Computed values

- trigonal ordered Sc$_{0.5}$Al$_{0.5}$N (P3m1, #156): PET-MAD-S 1.6 (machine-learned potential) volume per atom 12 Å³/atom
- γ-InSe, +0.5% biaxial strain in the (0001) plane: PET-MAD-S 1.6+D3(BJ) (machine-learned potential) volume per atom 29 Å³/atom
- α-GeTe (R3m, #160): PBE volume per atom 29 Å³/atom; vs expt.: GeTe (Fm-3m): volume 26.81 Å³/atom (diffraction)
- trigonal ordered CdS$_{0.5}$Se$_{0.5}$ (P3m1, #156), -0.75% uniaxial strain along [0001]: Stillinger-Weber (force field) volume per atom 26 Å³/atom
- monoclinic FOV (P2$_1$/c, #14): LDA volume per atom 10 Å³/atom
- HfZrTi2Nb2N6 (P3m1), +1.2% biaxial strain in the (0001) plane: PBEsol volume per atom 11 Å³/atom
- orthorhombic Ag$_2$SnTe$_4$Zn (Aem2, #39): PBEsol volume per atom 31 Å³/atom
- hexagonal Co$_6$Ge$_6$Mg (P6/mmm, #191): PBEsol volume per atom 13 Å³/atom; vs expt.: volume 13.27 Å³/atom (diffraction)